Calculations on Cs₂SiCl₆ (space group Fm3̄m) with PET-MAD-S 1.6 (machine-learned potential) yield a mean atomic volume of 30.2 Å³ per atom.
With HSE06, we obtain for Y₂C electride (space group R3̄m) a calculated band gap of 0.00 eV. Experiment gives it a band gap of 0 eV (metallic, no gap).
Calculations on Ga₂GeTe (space group I4̄2d) with PET-OMat-S (machine-learned potential) yield a single-crystal elastic constant C44 of 33.23 GPa, a highest zone-center phonon frequency of the computed cell of 271.0 cm^-1, a νH of 0.237, a longitudinal sound velocity vl (polycrystalline) of 3.859 km/s, a transverse elastic wave velocity in the polycrystal of 2.265 km/s and a θD from elastic constants of 246.8 K.
Calculations on Y₃PdAg₂ (space group P4/mmm) with LDA yield a density of states within about 0.4 eV of the Fermi energy of 0.773 states/eV per atom.
With rSCAN, we obtain for ordered Sn₀.₅Ge₀.₂Si₀.₃ (space group Imm2) a density of states within about 0.2 eV of the Fermi energy of 0.078 states/eV per atom.
Calculations on CsSrP (space group R3̄m) with GGA-PBEsol yield a compression modulus of 22 GPa.
With HSE06, we obtain for HgMnSSe (space group Cm) (remark: not the ground state) a mean atomic volume of 25.9 Å³ per atom.
Calculations on AlB₃N₄ (space group Cm) (+1.6% uniaxial strain along [100]) with vdW-DF-C09 yield a mean atomic volume of 8.7 Å³ per atom.
With HISS, we obtain for ordered Pd₄Sn₀.₅Ge₀.₅ (space group C2/m) a mean atomic volume of 16.6 Å³ per atom.
With LDA (VWN), we obtain for TiRh₂ (space group Cmmm) a calculated band gap of 0.00 eV.
With HSE06, we obtain for ilmenite-type MnNiO₃ (-1% biaxial strain in the (0001) plane) a net magnetization of 0.20 Bohr magnetons per atom. In the lab, unstrained MnNiO3 (ilmenite, R-3) shows a saturation moment per atom of 0.14 μB (approximate, per formula unit).
Calculations on Ba₂LuPdO₆ (space group Fm3̄m) with MACE-MPA-0 (machine-learned potential) yield a Hill-averaged shear modulus GH of 64.03 GPa, a VRH-averaged elastic modulus E of 163.1 GPa, a single-crystal elastic constant C11 of 238.4 GPa, a single-crystal elastic constant C12 of 60.99 GPa, a single-crystal elastic constant C44 of 51.37 GPa and a νH of 0.274.
With GGA-PBEsol, we obtain for Zr₃VIn₂C₂ (space group P3m1) an E_form of -0.65 eV atom⁻¹.
Calculations on LaCoIrGe₂ (space group I4̄m2) with HSE06 yield a density of states within about 0.2 eV of the Fermi energy of 0.257 states/eV per atom.
Calculations on TiSi₂O₆ (space group P3̄1m) with LAK yield a mean atomic volume of 8.7 Å³ per atom.
With rev-vdW-DF2, we obtain for MgCd4S5 (space group R3m) a calculated band gap of 1.21 eV.
With HISS+SOC, we obtain for Sr₂Se₃ (space group I4₁md) (on the lattice of Ba2Se3) a calculated band gap of 1.86 eV.
With r²SCAN, we obtain for WGe₂ (space group I4/mmm) (+1% uniaxial strain along [110]) an average Poisson strain of -0.138 %.
Calculations on BiInSb₂Se₆ (space group Imm2) with PET-OMAD-S (machine-learned potential) yield an E_form of -0.18 eV atom⁻¹.
Calculations on Sr₂Ru₄Si₃Ge (space group Amm2) with PET-OMat-S (machine-learned potential) yield a Hill-averaged shear modulus GH of 58.20 GPa, a VRH-averaged elastic modulus E of 137.6 GPa, a highest zone-center phonon frequency of the computed cell of 391.0 cm^-1, an enthalpy of mixing ΔH_mix from the I4/mmm end members SrRu₂Ge₂ and SrRu₂Si₂ of -1.568 meV per atom, a νH of 0.182 and a longitudinal sound velocity vl (polycrystalline) of 4.803 km/s.
With rMS-RPBEl, we obtain for Mg₆IrRh₂Cu₃ (space group C2/m) (at 12 GPa) a mean atomic volume of 13.8 Å³ per atom.
Calculations on 1T-NbSe2 (space group P-3m1) (at 4 GPa) with r2SCAN+D3(BJ) (remark: without LO-TO splitting) yield a highest-frequency Γ mode without LO–TO splitting of 324 cm^-1.
Calculations on Ta2NbGeSi5 (space group C2) with LDA yield a density of states within about 0.2 eV of the Fermi energy of 0.366 states/eV per atom.
With r²SCAN, we obtain for BeZn₃S₂TeSe (space group Amm2) a static relative permittivity of 9.1.
Calculations on hexagonal HfB₂ (+1.5% uniaxial strain along [11-20]) with PET-OMAD-S (machine-learned potential) yield a mean atomic volume of 9.9 Å³ per atom. In experiments on unstrained HfB2 (P6/mmm), the volume is 9.90 Å³/atom (diffraction).
With DD-r2SCANH, we obtain for ordered ZnS₀.₂Te₀.₈ (space group R3m) (+2.25% shear strain between [11-20] and [0001]) a calculated min. direct gap of 1.668 eV.
With LAK, we obtain for Na₂CdCl₄ (space group Cmmm) a calculated min. direct gap of 4.677 eV.
With r²SCAN, we obtain for NbMo5 (space group Cmmm) a min. optical phonon freq. at Γ (imag. as negative) of 163.0 cm^-1.
With HISS+SOC, we obtain for InAl₂PAs₂ (space group Immm) a density of states within about 0.2 eV of the Fermi energy of 0.282 states/eV per atom.
Calculations on ZrS (space group P4/nmm) (-1.6% biaxial strain in the (110) plane) with GGA-PBEsol yield a mean atomic volume of 16.8 Å³ per atom. Experimentally, unstrained ZrS (P4/nmm) has a volume of 19.88 Å³/atom (diffraction).
With r²SCAN, we obtain for YAgOS (space group R3̄m) a min. optical phonon freq. at Γ (imag. as negative) of 75.61 cm^-1.
With SevenNet-l3i5 (machine-learned potential), we obtain for MgHfPtPd (space group F4̄3m) a Hill-averaged shear modulus GH of 25.04 GPa, a VRH-averaged elastic modulus E of 71.01 GPa, a single-crystal elastic constant C11 of 157.3 GPa, a single-crystal elastic constant C12 of 138.2 GPa, a single-crystal elastic constant C44 of 46.63 GPa and a νH of 0.418.